{"compound": "InMoO3", "space_group": "P-1", "method": "DFT (r2SCAN)", "maximum local moment m_max [μ_B]": 0.22, "spontaneous magnetization [T]": 0.00, "min(E_non-FM) − EFM [meV per magnetic atom]": -3}
{"compound": "CoSbF6", "space_group": "P2_1", "method": "r2SCAN+U+rVV10", "remark": "the magnetic order is undecided", "maximum local moment m_max [μ_B]": 2.65, "spontaneous magnetization [T]": 0.00, "min(E_non-FM) − EFM [meV per magnetic atom]": -4}
{"compound": "manganese monosilicide (MnSi)", "space_group": "P4/mmm", "method": "DFT (r2SCAN)", "maximum local moment m_max [μ_B]": 2.54, "spontaneous magnetization [T]": 0.00, "abs(P(EF)) [%]": 0.00, "min(E_non-FM) − EFM [meV per magnetic atom]": -78.4, "observed": "MnSi (P213): saturation magnetisation 0.188 T (field-induced saturation, low temperature); MnSi (cubic B20, P213): ordered moment 0.4 μB (for Mn, helimagnetic ordered state)"}
{"compound": "iron(III) oxide (Fe2O3)", "space_group": "Imma", "method": "r2SCAN+U", "maximum local moment m_max [μ_B]": 3.97, "spontaneous magnetization [T]": 0.53, "min(E_non-FM) − EFM [meV per magnetic atom]": -279, "observed": "Fe2O3 (maghemite): saturation magnetisation 0.478 T (300 K); Fe2O3 (α, corundum, R-3c): ordered moment 5 μB (for Fe, approximate, neutron diffraction)"}
{"compound": "Cu2Ni2Fe5O12", "space_group": "C2/m", "method": "DFT (r2SCAN)", "maximum local moment m_max [μ_B]": 3.81, "spontaneous magnetization [T]": 0.00, "min(E_non-FM) − EFM [meV per magnetic atom]": -185}
{"compound": "chromium diboride (CrB2)", "space_group": "P6_3/mmc", "method": "DFT (r2SCAN)", "maximum local moment m_max [μ_B]": 1.82, "spontaneous magnetization [T]": 0.00, "abs(P(EF)) [%]": 0.00, "min(E_non-FM) − EFM [meV per magnetic atom]": -42, "observed": "CrB2 (P6/mmm): ordered moment 0.5 μB (for Cr, in a cycloidal order, by neutron scattering, on a very thin sample)"}
{"compound": "Ba2HfIrO6", "space_group": "P-3m1", "method": "DFT (r2SCAN)", "remark": "the magnetic order is undecided", "maximum local moment m_max [μ_B]": 0.58, "spontaneous magnetization [T]": 0.04, "abs(P(EF)) [%]": 66, "min(E_non-FM) − EFM [meV per magnetic atom]": 1}
{"compound": "Mn5SiO12", "space_group": "Cmmm", "method": "r2SCAN+U", "maximum local moment m_max [μ_B]": 2.54, "spontaneous magnetization [T]": 0.22, "min(E_non-FM) − EFM [meV per magnetic atom]": -28}
{"compound": "Fe3VS4", "space_group": "Cc", "method": "r2SCAN+rVV10", "maximum local moment m_max [μ_B]": 3.24, "spontaneous magnetization [T]": 0.00}
{"compound": "TlYbZnCl7", "space_group": "P-1", "method": "DFT (r2SCAN)", "remark": "the magnetic order is undecided", "maximum local moment m_max [μ_B]": 0.87, "spontaneous magnetization [T]": 0.02, "min(E_non-FM) − EFM [meV per magnetic atom]": -2}
{"compound": "AuRuF7", "space_group": "P2_1/c", "method": "r2SCAN+rVV10", "maximum local moment m_max [μ_B]": 1.52, "min(E_non-FM) − EFM [meV per magnetic atom]": -29}
{"compound": "HfMoO4", "space_group": "C2/m", "method": "r2SCAN+U", "maximum local moment m_max [μ_B]": 1.15, "spontaneous magnetization [T]": 0.00, "min(E_non-FM) − EFM [meV per magnetic atom]": -4}
{"compound": "IrV2O5", "space_group": "Pm", "method": "r2SCAN+U", "remark": "the magnetic order is undecided", "maximum local moment m_max [μ_B]": 0.88, "spontaneous magnetization [T]": 0.30, "abs(P(EF)) [%]": 6, "min(E_non-FM) − EFM [meV per magnetic atom]": 0.0}
{"compound": "Al2RuO6", "space_group": "P-31m", "method": "DFT (r2SCAN)", "maximum local moment m_max [μ_B]": 1.17, "spontaneous magnetization [T]": 0.28, "abs(P(EF)) [%]": 100, "min(E_non-FM) − EFM [meV per magnetic atom]": 21}
{"compound": "CoSn2O6", "space_group": "P-1", "method": "r2SCAN+U+rVV10", "maximum local moment m_max [μ_B]": 1.05, "spontaneous magnetization [T]": 0.00, "min(E_non-FM) − EFM [meV per magnetic atom]": -14}
{"compound": "Fe3TaSe5", "space_group": "C2", "method": "r2SCAN+rVV10", "remark": "the magnetic order is undecided", "maximum local moment m_max [μ_B]": 3.25, "spontaneous magnetization [T]": 0.22, "abs(P(EF)) [%]": 55, "min(E_non-FM) − EFM [meV per magnetic atom]": -125}
{"compound": "CaMg6V5O12", "space_group": "Cm", "method": "r2SCAN+U", "maximum local moment m_max [μ_B]": 2.22, "spontaneous magnetization [T]": 0.00, "min(E_non-FM) − EFM [meV per magnetic atom]": -193}
{"compound": "VMn2", "space_group": "I4/mmm", "method": "DFT (r2SCAN)", "maximum local moment m_max [μ_B]": 3.41, "spontaneous magnetization [T]": 0.00, "abs(P(EF)) [%]": 0.00}
{"compound": "AlWO5", "space_group": "P-3", "method": "r2SCAN+rVV10", "maximum local moment m_max [μ_B]": 0.55, "spontaneous magnetization [T]": 0.00, "min(E_non-FM) − EFM [meV per magnetic atom]": -49}
{"compound": "Mo4Co4Si7", "space_group": "I4/mmm", "method": "DFT (r2SCAN)", "maximum local moment m_max [μ_B]": 0.35, "spontaneous magnetization [T]": 0.00, "abs(P(EF)) [%]": 0.00, "min(E_non-FM) − EFM [meV per magnetic atom]": -4}
{"compound": "Zn2MnSnO6", "space_group": "C2", "method": "r2SCAN+U+rVV10", "remark": "the magnetic order is undecided", "maximum local moment m_max [μ_B]": 2.64, "spontaneous magnetization [T]": 0.08, "min(E_non-FM) − EFM [meV per magnetic atom]": -1}
{"compound": "Mn2VWO6", "space_group": "P1", "method": "r2SCAN+U", "maximum local moment m_max [μ_B]": 4.13, "spontaneous magnetization [T]": 0.74, "min(E_non-FM) − EFM [meV per magnetic atom]": -32}
{"compound": "Mn2NF", "space_group": "Pna2_1", "method": "DFT (r2SCAN)", "maximum local moment m_max [μ_B]": 3.60, "spontaneous magnetization [T]": 0.00, "min(E_non-FM) − EFM [meV per magnetic atom]": -366}
{"compound": "Cu2RuO4", "space_group": "Imm2", "method": "DFT (r2SCAN)", "maximum local moment m_max [μ_B]": 0.57, "spontaneous magnetization [T]": 0.14, "abs(P(EF)) [%]": 55}
{"compound": "TiRuO4", "space_group": "P2_1/c", "method": "DFT (r2SCAN)", "maximum local moment m_max [μ_B]": 0.98, "spontaneous magnetization [T]": 0.00, "min(E_non-FM) − EFM [meV per magnetic atom]": -162.7}
{"compound": "D019 WCo3", "space_group": "P63/mmc", "method": "DFT (r2SCAN)", "maximum local moment m_max [μ_B]": 1.13, "spontaneous magnetization [T]": 0.00, "abs(P(EF)) [%]": 0.00, "min(E_non-FM) − EFM [meV per magnetic atom]": -24}
{"compound": "Zr2Fe3Al", "space_group": "P6_3/mmc", "method": "DFT-PBEsol", "remark": "the magnetic order is undecided", "maximum local moment m_max [μ_B]": 1.50, "spontaneous magnetization [T]": 0.00, "abs(P(EF)) [%]": 0.00, "min(E_non-FM) − EFM [meV per magnetic atom]": -1}
{"compound": "η-Nb3Fe3N", "space_group": "Fd-3m", "method": "DFT (r2SCAN)", "maximum local moment m_max [μ_B]": 2.74, "spontaneous magnetization [T]": 0.87, "abs(P(EF)) [%]": 89, "min(E_non-FM) − EFM [meV per magnetic atom]": 87}
{"compound": "Cu3GeO4", "space_group": "C2/m", "method": "hybrid DFT (HSE06)", "remark": "the magnetic order is undecided", "maximum local moment m_max [μ_B]": 0.74, "spontaneous magnetization [T]": 0.13, "min(E_non-FM) − EFM [meV per magnetic atom]": 0.0}
{"compound": "MnFeGe2", "space_group": "Amm2", "method": "DFT (r2SCAN)", "remark": "the magnetic order is undecided", "maximum local moment m_max [μ_B]": 3.48, "spontaneous magnetization [T]": 0.98, "abs(P(EF)) [%]": 17, "min(E_non-FM) − EFM [meV per magnetic atom]": 0.0}
{"compound": "HfTi2O5", "space_group": "Cc", "method": "r2SCAN+U", "maximum local moment m_max [μ_B]": 0.64, "spontaneous magnetization [T]": 0.00, "min(E_non-FM) − EFM [meV per magnetic atom]": -11}
{"compound": "Mn2PdGa", "space_group": "P4/nmm", "method": "DFT (r2SCAN)", "maximum local moment m_max [μ_B]": 3.78, "spontaneous magnetization [T]": 0.00, "abs(P(EF)) [%]": 0.00, "min(E_non-FM) − EFM [meV per magnetic atom]": -189}